First-principles data

compound & space group & case & method & result & lab value \\
\hline
In₄Bi₃SbS₄ & P1, triclinic & - & rVV10 & volume 31 Å³/atom & - \\
InB₃Sb₂As₂ & Amm2, orthorhombic & - & TM & volume 19 Å³/atom & - \\
SrBO₃ & P1, triclinic & - & LAK & conduction-band effective mass 0.80 m₀ & - \\
Ti₂AlC & R3̄m, rhombohedral & - & PET-OMat-S (machine-learned potential) & volume 14 Å³/atom & - \\
Hf₂PdN & P6₃/mmc, hexagonal & - & DFT (r2SCAN) & room-temperature resistivity 50 μΩ·cm & - \\
Sc₄As₃Se & Cmmm, orthorhombic & - & MACE-MPA-0 (machine-learned potential) & volume 21 Å³/atom & - \\
cubic LaFeO₃ & Pm3̄m, cubic & - & LAK & density of electronic states g(E) within roughly 0.2 eV on either side of the Fermi level 0.247 states/eV per atom; spin polarization near the Fermi level -22.23 %; maximum local spin moment 3.978 Bohr magnetons & LaFeO3 (orthorhombic perovskite, Pnma): ordered moment = 4.6 μB (for Fe) \\
TaRhRu₂ & I4̄m2, tetragonal & in the unit cell of TaRhCu₂ & DFT (r2SCAN) & density of electronic states g(E) within roughly 0.2 eV on either side of the Fermi level 0.784 states/eV per atom; Fermi velocity averaged over the Fermi surface 4.787 10⁵ m/s; isotropically averaged Drude plasma energy 6.391 eV; intraband plasma frequency ω_p (E ∥ ab) 6.426 eV; intraband plasma energy for polarisation parallel to the c axis 6.320 eV; mean ρ_0 × λ over crystal directions 6.571 10⁻¹⁶ Ω m² & - \\